Calculated properties

Ni2InSn (Pmm2) / DFT-LDA / density of electronic states g(E) within roughly 0.4 eV on either side of the Fermi level 0.528 states/eV per atom
strontium zinc chloride SrZnCl$_4$ (I4$_1$/a), (001) surface plane, film thickness 3.6 Å / HSE / valence band maximum below the vacuum level 8.46 eV
BiAs$_2$S$_4$ (P1), $\mathrm{Te_{As}}$ (site 4 of 4), substitution level 1/8 / HSE (remark: doubtful: it includes the strain energy of another functional's geometry) / ΔE$_{sub}$ 0.79 eV
Ti3AlB4 (Pmmm), In substituting for Al, 1 in 4 / r²SCAN / density of electronic states g(E) within roughly 0.4 eV on either side of the Fermi level 0.427 states/eV per atom
nickel gallium aluminum oxide NiGaAlO$_4$ (Imma), neutral $\mathrm{V_{O}}$ (next to 1 Al, 1 Ga and 2 Ni), periodic cell with 28 atoms / evGW0@r²SCAN (remark: not the ground state) / calculated largest E$_g$ near the Fermi energy 3.407 eV / calculated electronic gap between occupied and empty levels 3.407 eV
Pb$_8$SSe$_6$Te (Cmmm), $\mathrm{Sb_{Se}}$ (site 2 of 2), substitution level 1/12 / MS-PBEl (remark: doubtful: it includes the strain energy of another functional's geometry) / ΔE$_{sub}$ 1.71 eV
Co$_9$B$_2$Si$_4$ (I-42m), neutral $\mathrm{V_{Co}}$ (12-fold site), 30-atom simulation cell, with respect to the elemental phases / r²SCAN+rVV10 (remark: doubtful: it includes the strain energy of another functional's geometry) / E$_f$ 1.62 eV
In$_2$GeTe$_6$ (C2/c) / GGA-PBEsol / minimum optical phonon frequency ω$_{min}$ at the Γ point (imaginary modes negative) 11.37 cm^-1
vanadium tungsten boride V$_2$WB$_6$ (P6/mmm) / r²SCAN / lattice parameter a 5.228 Å / c-axis lattice parameter 3.091 Å
CdHgGeSiP$_4$ (I-4) / HSE / theoretical density 5.129 g/cm^3 / mean NN distance 2.340 Å / lattice parameter a 5.706 Å / c-axis lattice parameter 10.69 Å / average distance between Cd and its 4 nearest neighbours 2.564 Å / average distance between Hg and its 4 nearest neighbours 2.557 Å
intermetallic LaCo$_2$Ga$_5$(010) (Immm), film thickness 17.1 Å / GGA-PBEsol / surface formation energy 1.45 J/m²
Nb2Rh3Zn (P4/mmm), (110) surface, 6.1 Å film / GGA-PBEsol / density of electronic states g(E) within roughly 0.2 eV on either side of the Fermi level 0.847 states/eV per atom
FeWO$_4$Cl (P4/nmm) / HISS (remark: not the ground state) / net magnetic moment μ 0.71 μB per atom
La$_3$Fe$_2$N$_3$P$_2$ (I4/mmm) / GGA-PBEsol (remark: without LO-TO splitting) / top zone-centre optical mode 763 cm^-1
vanadium tin platinum selenide V$_2$SnPt$_2$Se$_{10}$ (Cm), two-dimensional crystal, 2-layer stack / r²SCAN+D3(BJ) / CBM depth below vacuum 5.65 eV
Ca3Mg4La (P4/mmm), neutral Mg vacancy (next to 4 Ca and 4 La), 32-atom cell, from the pure elements / DFT-LDA / E$_f$ 1.19 eV
magnesium zinc oxide Mg$_2$Zn$_5$O$_7$ (Immm) / SevenNet-l3i5 (machine-learned potential) / E$_{form}$ -1.70 eV per atom
Sc2Ni6Si, (0001) film, about 11 Å thick (on the ordered crystal's own axes) / HSE / electron work function 4.35 eV
gold copper indium antimonide Au$_7$CuIn$_2$Sb$_2$ (C2/m), neutral $\mathrm{Cu_{In}}$, 24-atom simulation cell, with respect to the elemental phases / r²SCAN / E$_f$ 1.48 eV
Pb$_3$CdSSe$_3$(010) (Cm), film thickness 6.3 Å / GGA-PBEsol / valence band maximum below the vacuum level 4.59 eV
intermetallic Ru$_5$Sn$_7$ (I4mm), $\mathrm{In_{Sn}}$ (site 3 of 3), substitution level 1/21 / GGA-PBEsol / density of electronic states g(E) within roughly 0.4 eV on either side of the Fermi level 0.696 states/eV per atom
ScFeCo2C (P4/mmm), Al substituting for Co, 1 in 12 / PBEsol+DMFT / maximum PM-phase persistent d-shell moment 0.487 Bohr magnetons / largest unscreened (instantaneous) d-shell local moment 1.763 Bohr magnetons
Sc$_2$As$_2$STe$_5$, two-dimensional crystal / r²SCAN (remark: doubtful) / CBM depth below vacuum 4.54 eV
Ca2CoNi3As4 (C222), Pd substituting for Ni (4-fold site), 1 in 9 / r²SCAN+rVV10 / density of electronic states g(E) within roughly 0.4 eV on either side of the Fermi level 0.463 states/eV per atom / spin polarization around the Fermi energy -9.23 % / net spin magnetisation per cell 5.416 Bohr magnetons / max. atomic spin moment m$_s$ 1.579 Bohr magnetons
Ag$_4$TeO$_4$S (P2$_1$3), $\mathrm{I_{S}}$, substitution level 1/4 / HSE (remark: doubtful) / calculated largest E$_g$ near the Fermi energy 0.857 eV
LaCu$_4$AsP$_2$ (P4/nmm), neutral $\mathrm{Cu_{i}}$, periodic cell with 32 atoms / vdW-DF-C09 / density of electronic states g(E) within roughly 0.4 eV on either side of the Fermi level 0.164 states/eV per atom
wolframite-type MgMoO4 (P2/c), Ti substituting for Mo, 1 in 4 / GGA-PBEsol / calculated largest E$_g$ near the Fermi energy 2.345 eV / calculated electronic gap between occupied and empty levels 0.000 eV; vs experimental value: undoped MgMoO4 (C2/m): band gap = 4.97 eV (single crystal, optical absorption edge)
intermetallic Zr$_6$FeGa$_2$ (P-62m), neutral $\mathrm{N_{i}}$, periodic cell with 27 atoms / HSE / density of electronic states g(E) within roughly 0.4 eV on either side of the Fermi level 0.712 states/eV per atom
yttrium bismuth oxide YBiO$_4$ (P2/c), (001) surface plane, film thickness 10.9 Å / HSE / calculated E$_g$ (direct) 2.732 eV
tin silicide SnSi$_7$ (P2$_1$/m) / GGA-PBEsol / density of electronic states g(E) within roughly 0.4 eV on either side of the Fermi level 0.164 states/eV per atom
In$_5$NAs$_2$Sb$_2$ (Cm) / GGA-PBEsol / lattice parameter a 7.383 Å / length of lattice vector b 4.268 Å / c-axis lattice parameter 17.88 Å / theoretical density 5.841 g/cm^3 / mean NN distance 2.543 Å / average distance between As and its 4 nearest neighbours 2.627 Å
GeSi$_6$C(11-20) (R3m), film thickness 9.2 Å / DFT-LDA / electron work function 5.10 eV